First-principles data

In2GaAsSb2(010) slab [Imm2], 13.5 Å slab by r²SCAN => ionization energy 4.6 eV
wurtzite CdO [P63mc], (11-20) surface, 3.6 Å film by GGA-PBEsol => ionization energy 5.7 eV
tungsten sulfide (WS2), two-dimensional (2D) nanosheet by GGA-PBEsol => ionization energy 5.7 eV
indium gallium antimonide (InGaSb2) [Pmn21], (100) face, 8.9 Å slab by GGA-PBE => ionization energy 4.8 eV
SiGe(11-20) slab [P3m1], 4.0 Å film with H-terminated surfaces by PBEsol0 => ionization energy 5.8 eV
tin hafnium oxide (SnHfO4) [Cmmm], (100) face, 6.8 Å slab by LDA => ionization energy 8.0 eV
chromium fluoride (CrF2) [P21/c], (001) face, 11.8 Å slab by HSE => ionization energy 4.9 eV
tin silicide (SnSi5) [P3m1], (11-20) face, 7.9 Å film with H-terminated surfaces by r²SCAN => ionization energy 4.8 eV
Cd3Zn2S3Se2 [R3m], (11-20) surface, 8.1 Å film by GGA-PBE => ionization energy 5.9 eV
stishovite (SiO2) [P42/mnm], (001) surface, 8.1 Å film by HSE06@PBE => ionization energy 8.3 eV; vs observed: SiO2 (amorphous): ionisation energy = 9.4 eV
zinc-blende GaAs [F-43m], (110) surface, 18.3 Å film by GGA-PBE => ionization energy 4.9 eV; vs observed: ionisation energy = 5.47 eV ((110) face)
CuPt-ordered Ga2PAs(11-20) slab [R3m], 6.0 Å slab by HSE06@PBE => ionization energy 5.6 eV
strontium calcium fluoride (SrCa2F6), (110)-oriented film, t_film ≈ 10 Å, surface ∥ parent {111}_cubic by PBE0@PBE => ionization energy 10.1 eV
AlBN2, sheet by HSE => ionization energy 6.2 eV
SnSeS, (110)-oriented film, t_film ≈ 8 Å, surface ∥ parent {100}_cubic by GGA-PBEsol => ionization energy 5.8 eV
Cu2WP2Cl2, two-dimensional (2D) nanosheet by r²SCAN (remark: doubtful) => ionization energy 4.6 eV
Pb5SSe4(100) slab [Immm], 4.4 Å slab by GGA-PBE => ionization energy 4.8 eV
ScBi2SbTe6 [Cm], sheet, 2 layers by SCAN (remark: doubtful) => ionization energy 4.6 eV
Pb2SSe(100) slab [P4/nmm], 6.4 Å slab by r²SCAN => ionization energy 4.7 eV
Ag2ClBr [R-3m], (11-20) surface, 6.1 Å film by GGA-PBE => ionization energy 5.6 eV
KO3Cl phase II(11-20) slab [R3m], 17.1 Å slab by optB86b-vdW => ionization energy 6.6 eV
Sn3SiS8 [C2/m], two-dimensional (2D) nanosheet, N = 2 layers by PBE+D3(BJ) => ionization energy 6.5 eV
SnSiO4(100) slab [I-4], 5.3 Å slab by GGA-PBEsol => ionization energy 7.7 eV
cadmium antimonide (CdSb4) [P21/c], (001) face, 4.5 Å slab by GGA-PBE => ionization energy 4.2 eV
Al3SbAs2(11-20) slab [P3m1], 8.3 Å slab by GGA-PBEsol => ionization energy 5.1 eV
Th-Pd-Sn compound ThPdSn [F-43m], (110) face, 9.5 Å slab by r²SCAN => ionization energy 3.5 eV
rutile SnO2(001) slab, 4.8 Å slab by LDA => ionization energy 6.4 eV; vs observed: SnO2 (P42/mnm): ionisation energy = 7.9 eV
KYS2 [R-3m], (11-20) surface, 4.1 Å film by GGA-PBE => ionization energy 5.3 eV
wurtzite HgS(10-10) slab, 7.4 Å slab by GGA-PBE => ionization energy 5.6 eV; vs observed: HgS (phase not stated): ionisation energy = 5.9 eV (photoelectric threshold)
brucite-type H2ZnO2, two-dimensional (2D) nanosheet, N = 2 layers by PBE+D3(BJ) => ionization energy 3.9 eV
orthorhombic GeS [Pnma], sheet, 4 layers by optB86b-vdW => ionization energy 5.1 eV; vs observed: GeS (orthorhombic (GeS-type, Pnma)): ionisation energy = 5.7 eV (photoemission)
In2GaAlSb4 [P3m1], (11-20) surface, 6.7 Å film by GGA-PBEsol => ionization energy 5.0 eV